Calculated properties

1. In₂AlAs₃ [I4̄m2], P atom occupying an As lattice site (next to 2 Al and 2 In), 1 of 15 replaced: r2SCAN meta-GGA lattice constant a 4.199 Å, lattice constant c 17.87 Å, mean distance from the doped site to its 4 nearest neighbours 2.492 Å, change in volume per atom -0.707 %
2. Li₂NbBiO₆ [R3], neutral Bi-site vacancy, supercell of 40 atoms: DFT (PBEsol) mean outward shift of the defect site's first shell of neighbours 0.277 Å, largest shift of a host atom 0.558 Å
3. Ca₆SiGeN₂ [Fm3̄m]: DFT (PBEsol) density of states within about 0.4 eV of the Fermi level 0.688 states/eV per atom, shear modulus (Hill average) 41.33 GPa, Young's modulus (Hill average) 101.2 GPa, energy of mixing from Ca3GeN and Ca3SiN in the Pm-3m structure 0.076 meV/atom, Poisson's ratio (Hill average) 0.225, longitudinal speed of sound in a polycrystal 6.375 km/s
4. perovskite YTiO3 [Pnma]: DFT (PBE) formation energy -3.20 eV/atom
5. zinc-blende magnesium telluride, (110)-oriented surface, 11.5 Å slab: HSE06 hybrid DFT calculated band gap 3.24 eV; vs measured: bulk MgTe (F-43m): band gap = 3.6 eV
6. In₂Ga₂Se₃Te [P3m1], neutral In on the Ga site (next to 1 In and 3 Se), supercell of 32 atoms: PBE+D3(BJ) calculated widest gap near the Fermi level 0.270 eV, calculated gap between filled and empty levels 0.270 eV
7. HfTiN2Cl2 [Pmm2], sheet, 1 layer: PBE+D3(BJ) formation energy -1.72 eV/atom
8. PtSSe [P21/m], sheet, 1 layer: PBE+D3(BJ) electron affinity 4.39 eV
9. AuAg, (11-20) film, slab thickness of about 7 Å: DFT (PBEsol) lattice constant a 4.730 Å, lattice constant b 4.964 Å, mean distance to the nearest neighbour 2.769 Å, height between the outermost atoms 5.624 Å
10. Hf₃S₄Se₂ [P3m1], neutral Se on the S site (site 3 of 4), 36-atom host supercell, chemical potentials taken from the elemental phases: DFT (PBE) (remark: doubtful: it includes the strain energy of another functional's geometry) formation energy 0.44 eV
11. WMoS₄ [P6̄m2], neutral S-site vacancy (next to 3 Mo), -3% biaxial (0001) strain, 24-atom supercell, elemental reference states: PBE+D3(BJ) formation energy 2.92 eV
12. Mn₂Fe₃ [C2/m]: MACE-MPA-0 (machine-learned potential) (remark: without LO-TO splitting) highest zone-center phonon frequency 217 cm-1
13. PbSiGe₂ [P4̄m2], Ga atom occupying a Pb lattice site, 25% Ga doping: DFT (PBE) density of states within about 0.4 eV of the Fermi level 0.215 states/eV per atom
14. Ba₃Si₄ [P4₂/mnm]: HSE06 hybrid DFT calculated widest gap near the Fermi level 0.400 eV, calculated gap between filled and empty levels 0.400 eV
15. cobalt gallate [I4₁/amd]: PBE+U calculated widest gap near the Fermi level 1.851 eV, calculated gap between filled and empty levels 1.851 eV; vs measured: CoGa2O4 (spinel, Fd-3m): optical gap = 3.55 eV (single crystal, pseudo-direct, optical absorption)
16. GaScIn2N4 [P1]: PET-MAD-S 1.6+D3(BJ) (machine-learned potential) formation energy -0.70 eV/atom